DFT results

## Cu2Mg3Pt (P4/mmm, no. 123)
HSE06 hybrid DFT results
volume: 15.7 Å³ per atom

## CaF6MgRb2 (Fm-3m, no. 225), at 4.5 GPa
HSE06 hybrid DFT results
volume: 14.6 Å³ per atom

## rhombohedral Bi (R-3m), -1.5% uniaxial strain along [1-100]
BEEF-vdW results
volume: 38.7 Å³ per atom
measured: unstrained Bi (R-3m): volume = 35.38 Å³/atom (diffraction)

## C2MoN4Nb4W (Cm, no. 8)
DFT (PBEsol) results
volume: 10.6 Å³ per atom

## SnPb3O8 (Pm)
DFT (PBEsol) results
volume: 13.0 Å³ per atom

## La6N4TeS (C2/m)
DFT-LDA results
volume: 21.0 Å³ per atom

## As2Ga3InP2 (R3m, no. 160)
MACE-MPA-0 (machine-learned potential) results
volume: 23.7 Å³ per atom

## InNi2PdSb (P3m1, no. 156)
MACE-MPA-0 (machine-learned potential) results
volume: 16.8 Å³ per atom